First-principles data

Within LDA, a sheet of Sb2Te3 is found to have a mean electron effective mass of 0.11 m_e.
Within MEAM (force field), MnFe4Ni11 (space group Cm) (+2.4% biaxial strain in the (010) plane, other dimensions held) is found to have an energy relative to the unstrained cell of 14.76 meV/atom and a mean in-plane stress, positive in tension of 8.199 GPa.
Within GGA-PBEsol, K2NaGaAs2 (space group No. 72) (-1% (001) biaxial strain) is found to have a volume of 27 Å³/atom. Experimentally, unstrained K2NaGaAs2 (Ibam) has a volume of 27.31 Å³/atom (diffraction).
Within vdW-DF-cx, rock-salt YSe (space group No. 225) (P = 4 GPa) is found to have a theoretical band gap of 0.0 eV. In experiments on YSe (Fm-3m) at ambient pressure, the band gap is 0 eV (a metal, no gap).
Within MACE-MPA-0 (machine-learned potential), HfSnNO (space group No. 160) is found to have a lowest optical phonon at the zone centre (negative if imaginary) of -67.16 cm⁻¹.
LuCuO2 (space group No. 166) (P = 1.5 GPa) was studied in r²SCAN, where its lattice constant a equals 3.419 Å, its lattice constant c equals 17.12 Å, its density equals 7.778 g/cm³ and its mean distance to the nearest neighbour equals 1.920 Å.
Within GGA-PBEsol, CsW2O6 (space group Fd-3m) is found to have a density of states within about 0.4 eV of the Fermi level of 0.502 states/eV per atom.
Within LDA, Al3P2As (space group No. 44) (remark: doubtful) is found to have a mean electron effective mass of 0.31 m_e.
ordered Ta0.25Nb0.75Bi (space group No. 25) (+1% [001] uniaxial strain) was studied in GGA-PBE, where its energy relative to the unstrained cell equals 0.508 meV/atom and its uniaxial stress, positive in tension equals 0.765 GPa.
Within PET-OMat-S (machine-learned potential), MnFeCoIn (space group No. 216) is found to have a lowest optical phonon at the zone centre (negative if imaginary) of 160.1 cm⁻¹.
Within r²SCAN, ordered AlTe0.5S0.5 (space group No. 166) is found to have a density of 4.237 g/cm³, a mean distance to the nearest neighbour of 2.711 Å, a lattice constant a of 3.930 Å, a lattice constant c of 18.77 Å and a mean distance from the Al site to its 6 nearest neighbours of 2.760 Å.
A sheet of ordered WS0.5Se1.5 (uniaxially strained in-plane by +2%, normal to a shortest lattice vector) was studied in PW91, where its mean electron effective mass equals 0.32 m_e.